| formula | space group | case | functional | remark | result | experimental value |
|---|---|---|---|---|---|---|
| aluminium nitride | P6$_3$/mmc | NiAs-type before relaxation | PBE0@PBE | - | calculated E$_{gap}$ 6.90 eV | AlN (phase not stated): band gap = 6.2 eV (298 K, second group's measurement, ±0.1 eV, optical absorption) |
| tetragonal zirconium(IV) oxide | - | biaxially strained by -1.5% in the (001) plane | rigid-ion Morse (force field) | doubtful | volume per atom 10.7 A^3/atom | unstrained ZrO2 (P42/nmc): volume = 11.13 Å³/atom (diffraction) |
| Nb$_5$P$_6$ | P6$_3$/mcm | - | PET-OMat-S (machine-learned potential) | - | incompressibility 116 GPa | - |
| CoIr$_2$Ru | C2/m | under biaxial strain of +1.6% in the (001) plane, other dimensions fixed | BLYP | - | calculated E$_{gap}$ 0.00 eV | - |
| Br$_4$CdPb | - | 2D sheet, biaxial in-plane strain ε = +0.5% | HSE06 hybrid DFT | - | calculated E$_{gap}$ 4.02 eV | - |
| lead(II) titanate | Pm$\bar{3}$m | - | DFT (PBE) | - | directional harmonic mean hole mass ⟨1/m$_h$*⟩⁻¹ 0.446 mₑ | - |
| InN$_2$Sc | C2/m | biaxially strained by +4.5% in the (001) plane | DFT (PBEsol) | - | electron band mass 0.15 mₑ | - |
| Al$_4$As$_4$GaP | R3m | - | DFT (PBE) | - | directional harmonic mean hole mass ⟨1/m$_h$*⟩⁻¹ 0.212 mₑ; G$_H$ 41.51 GPa; VRH Young's modulus 103.7 GPa; elastic stiffness constant C$_{11}$ 131.9 GPa; elastic stiffness constant C$_{12}$ 41.65 GPa | - |
| AuBe | R$\bar{3}$m | - | DFT (PBE) | - | mean density of states in a window of roughly ±0.2 eV centred on E$_F$ 0.323 states/eV per atom | - |
| Ge$_2$LaRu$_2$ | I4/mmm | under biaxial strain of +2% in the (110) plane, other dimensions fixed | MACE-MPA-0 (machine-learned potential) | - | lowest optical-branch frequency at the BZ center (negative for an imaginary mode) 67.81 cm⁻¹ | - |
| WMoSe3Te | - | sheet, +1.5% uniaxial strain in its plane, at right angles to a shortest lattice vector | DFT (PBEsol) | doubtful | conduction band minimum below the vacuum level 4.02 eV | - |
| HfS$_4$Zr | P2/m | - | DFT (PBE) | - | calculated E$_{gap}$ 0.72 eV | - |
| θ-CuGa$_2$ | - | biaxially strained by +1.5% in the (001) plane | DFT (PBEsol) | - | volume per atom 15.4 A^3/atom | unstrained CuGa2 (P4/mmm): volume = 15.59 Å³/atom (diffraction) |
| AuBr$_3$Na | C2/m | [001]–[010] shear strain: +3.38% | DFT (PBE) | - | mean nearest-neighbour (NN) spacing 2.586 Å; min. Au–1NN distance 2.478 Å; longest Au bond length in the first coordination shell 2.527 Å | - |
| C$_2$SiZr | R3m | - | TPSS | doubtful: it includes the strain energy of another functional's geometry | formation energy from the elements -0.06 eV per atom | - |
| Br$_3$Ge$_2$I$_3$K$_2$ | Pmmm | at a pressure of 1.5 GPa | DFT (PBEsol) | - | calculated E$_{gap}$ 0.00 eV | - |
| In$_8$SSe$_5$Te$_2$ | - | 2D sheet, +3% in-plane uniaxial strain perpendicular to the shortest lattice vector, other dimensions fixed | DFT (PBEsol) | - | mean nearest-neighbour (NN) spacing 2.660 Å; distance between the outermost atomic planes 5.596 Å; min. S–1NN distance 2.547 Å; longest S bond length in the first coordination shell 2.561 Å | - |
| lithium bismuthate | R$\bar{3}$ | - | revPBE | - | elastic stiffness constant C$_{13}$ 13.80 GPa; elastic stiffness constant C$_{33}$ 69.37 GPa; elastic stiffness constant C$_{44}$ 8.78 GPa; Hill-averaged Poisson ratio 0.332; v$_L$ (polycrystal) 3.562 km s⁻¹; transverse acoustic velocity v$_T$ in polycrystalline form 1.787 km s⁻¹ | - |
| GeSi$_3$W$_2$ | Cm | biaxially strained by -3.6% in the (001) plane | AM05 | - | calculated E$_{gap}$ 0.00 eV | - |
| hexagonal tungsten silicide | P6$_2$22 | - | SevenNet-l3i5 (machine-learned potential) | - | lowest optical-branch frequency at the BZ center (negative for an imaginary mode) 86.94 cm⁻¹ | - |
| KS$_2$Y | R$\bar{3}$m | same cell size and shape as KBiS$_2$ | HSE06@PBE | - | calculated minimum vertical band gap 4.242 eV | - |
| 1T-stannic selenide | P$\bar{3}$m1 | [1$\bar{1}$00]–[0001] shear strain: +3.6% | PBEsol+D3 | - | calculated E$_{gap}$ 0.18 eV | unstrained SnSe2 (P-3m1): band gap = 1.23 eV (piezoreflectance and absorption) |
| C$_2$Si$_9$Sn | P3 | biaxially strained by -2% in the (0001) plane | DFT (PBE) | - | calculated minimum vertical band gap 1.025 eV | - |
| Ge$_5$PbSi$_4$ | I$\bar{4}$m2 | biaxially strained by +1% in the (001) plane | r2SCAN meta-GGA | - | calculated minimum vertical band gap 0.175 eV | - |